[PBEsol] Ge3Sb2Se3Te3 (C2/m): shortest distance from Te to its first shell of neighbours = 2.874 Å, longest distance from Te to its first shell of neighbours = 3.022 Å
[PET-OMat-S (machine-learned potential)] Ag3Au3GaSb (R3m) (remark: without LO-TO splitting): highest zone-center phonon frequency = 134 cm-1
[PET-OMat-S (machine-learned potential)] HfCrN2 (Imm2): formation energy = -1.00 eV/atom
[PET-OMat-S (machine-learned potential)] AgCuAuSn (F-43m): elastic constant C11 = 73.76 GPa, elastic constant C12 = 89.71 GPa, elastic constant C44 = 18.33 GPa
[r2SCAN+rVV10] ordered PbZr0.5Ti0.5O3 (P4/mmm): bulk modulus = 185 GPa; vs lab value: PbZr0.5Ti0.5O3 (alloy): bulk modulus 76 GPa (ceramic, sample possibly porous)
[LDA] ZrGeO4 (P4/nbm): mean electron effective mass = 0.99 m_e
[rVV10] PtSiCSn (P3m1), using the PbSiCSn cell parameters (remark: doubtful: a control may not isolate what it is meant to, or may not be quite as described): density of states within about 0.4 eV of the Fermi level = 0.405 states/eV per atom
[PBEsol] ordered Cd0.5Zn0.5S0.75Se0.25 (P3m1), +2.4% axial strain in the [1-100] direction: volume = 22.9 Å³/atom
[HSE06] zinc-blende ZnS (F-43m): theoretical smallest direct gap = 3.242 eV; vs lab value: band gap 3.8 eV (cubic, single crystal)
[PET-OMat-S (machine-learned potential)] Ta3Nb2C5 (C2/m), -2.4% biaxial strain in the (010) plane: volume = 11.0 Å³/atom
[PBE] ordered Mg0.5Zn0.5O (Cm): formation energy = -2.05 eV/atom
[PBEsol] Hf3Si3N8 (Pm): theoretical band gap = 2.14 eV
[r2SCAN] NbTi3Si2Ge2 (Pmm2): volume = 15.7 Å³/atom
[r2SCAN] Heusler TiCo2Mn (Fm-3m) (remark: doubtful): bulk modulus = 165 GPa
[SevenNet-l3i5 (machine-learned potential)] ordered Cd0.25Zn0.75S0.25Se0.75 (R3m): elastic constant C44 = 16.91 GPa, Poisson's ratio (Hill average) = 0.348, longitudinal speed of sound in a polycrystal = 4.055 km/s, transverse speed of sound in a polycrystal = 1.960 km/s, elastic Debye temperature = 226.6 K
[r2SCAN] cubic perovskite NaTaO3: volume = 12.3 Å³/atom; vs lab value: volume 12.15 Å³/atom (diffraction)
[PBE] Si2GeSn (Pmm2), +3% biaxial strain in the (001) plane (remark: without LO-TO splitting): highest zone-center phonon frequency = 400 cm-1
[SevenNet-0 (machine-learned potential)] tetragonal NaNbO3 (P4/mbm): energy relative to the Pm-3m structure = -13.87 meV/atom
[PBE] LaSnScTiO6 (F-43m): volume = 12.9 Å³/atom
[r2SCAN] CrMnP2S6 (C2): density of states within about 0.2 eV of the Fermi level = 0.308 states/eV per atom, spin polarisation near the Fermi level = 42.41 %, largest spin moment on one atom = 4.117 μB
[LDA] ordered Cd0.25Zn0.75S0.5Te0.5 (P-4m2): mean electron effective mass = 0.07 m_e
[PBEsol] ordered Hf0.75Ti0.25O2 (P-4m2) (remark: doubtful): hole mass (harmonic mean over directions) = 1.143 m_e
[PBE] Cu2Ge (P63/mmc), at 6 GPa: volume = 13.2 Å³/atom
[PBE] 1T-HfS2 (P-3m1): theoretical smallest direct gap = 1.773 eV